{"compound": "TiCa2SiO6", "space_group": "P4/mmm", "system": "P4/mmm-ordered, unlike-pair fraction 67%", "measured": "TiCa2SiO6 (Fm-3m): volume 10.17 Å³/atom (diffraction)", "method": "PET-OMAD-S (machine-learned potential)", "average volume per atom [Å³/atom]": 10.2}
{"compound": "LaH2Cl", "space_group": "P6/mmm", "method": "PET-OMAD-S (machine-learned potential)", "average volume per atom [Å³/atom]": 20.1}
{"compound": "CuSiP2", "space_group": "I-42d", "system": "-1.2% biaxial strain in the (001) plane", "method": "DFT (PBE)", "average volume per atom [Å³/atom]": 18.1}
{"compound": "MgIn3", "space_group": "P4/mmm", "system": "started as P4/mmm", "method": "DFT (PBE)", "single-crystal elastic constant C33 [GPa]": 52.67, "single-crystal elastic constant C44 [GPa]": 10.05, "polycrystalline Poisson's ratio ν (Hill average)": 0.370, "polycrystalline P-wave velocity [km/s]": 2.889, "speed of sound (shear waves, polycrystal) [km/s]": 1.312, "Debye temperature (elastic) [K]": 149.3}